First-principles data

| formula | space group | case | functional | remark | result | expt. |
|---|---|---|---|---|---|---|
| Sr$_{4}$CaSe$_{3}$S$_{2}$ | Cm | - | DFT-PBEsol | - | theoretical band gap 2.09 eV | - |
| MnRbSe$_{2}$ | I-4m2 | - | rev-vdW-DF2+SOC | - | density of states within about 0.2 eV of the Fermi level 0.466 states/eV per atom; largest spin moment on one atom 3.740 μB; largest orbital moment on one atom, in size 0.040 μB | - |
| ZnCuMo | P4mm | - | AM05 | - | density of states within about 0.2 eV of the Fermi level 0.501 states/eV per atom | - |
| Mg$_{2}$SrSb$_{2}$O$_{8}$ | R-3 | with the lattice vectors of SrMg$_{2}$P$_{2}$O$_{8}$ | DFT-PBEsol | - | static permittivity 20.3 | - |
| ZnSiN$_{2}$ | R3m | - | DFT-PBEsol | without LO-TO splitting | top optical phonon 999 cm⁻¹ | - |
| Ti$_{2}$CN$_{4}$ | P-3m1 | - | PET-MAD-S 1.6 (machine-learned potential) | - | shear modulus (Hill average) 27.99 GPa; Young's modulus (Hill average) 79.85 GPa; elastic constant C11 205.1 GPa; elastic constant C12 179.0 GPa; elastic constant C13 120.6 GPa; elastic constant C33 400.7 GPa | - |
| Ba$_{4}$SbTe$_{2}$I | I4/mmm | - | r²SCAN+D3(BJ) | - | hole mass (harmonic mean over directions) 0.425 m_e | - |
| InCoSi | P2$_{1}$/m | - | MACE-MPA-0 (machine-learned potential) | - | volume 15.6 Å³ per atom | - |
| Zn5S3SeTe | R3m | -1.5% biaxial strain in the (10-10) plane | DFT (r2SCAN) | - | volume 21.5 Å³ per atom | - |
| Nb5VN3 | Cm | - | DFT (r2SCAN) | - | mean distance from Nb to its 3 nearest neighbours 2.154 Å; mean distance from V to its 3 nearest neighbours 2.057 Å | - |
| InGeTe2 | R-3m | - | DFT-PBEsol | - | lowest optical phonon at the zone centre (negative if imaginary) 69.13 cm⁻¹; resistivity from phonons at 300 K (in the basal plane) 40.08 μΩ cm; resistivity from phonons at 300 K (along c) 36.78 μΩ cm; electron-phonon coupling constant λ 0.870; electrons' mean free path at 300 K 4.217 nm | - |
| Bi2O2Se | I4/mmm | -3% biaxial strain in the (110) plane | B1WC | - | volume 17.2 Å³ per atom | unstrained Bi2O2Se (I4/mmm): volume 18.49 Å³/atom (diffraction) |
| rutile SnO$_{2}$ | - | uniaxial [110] strain of -3% | DFT (r2SCAN) | - | theoretical band gap 1.91 eV | SnO2 (P42/mnm): band gap 3.7 eV (n-type) |
| InN | - | uniaxial [11-20] strain of -0.8% | PBE0 | - | volume 15.4 Å³ per atom | unstrained InN (P63mc): volume 15.39 Å³/atom (diffraction) |
| MgHg2Se3 | P63mc | - | DFT (r2SCAN) | - | theoretical smallest direct gap 0.209 eV | - |
| AlInAu$_{2}$Te$_{4}$ | I-4 | - | DFT (r2SCAN) | - | density 6.861 g/cm³; mean distance to the nearest neighbour 2.696 Å; lattice constant a 6.348 Å; lattice constant c 12.57 Å; mean distance from the Au site to its 4 nearest neighbours 2.744 Å | - |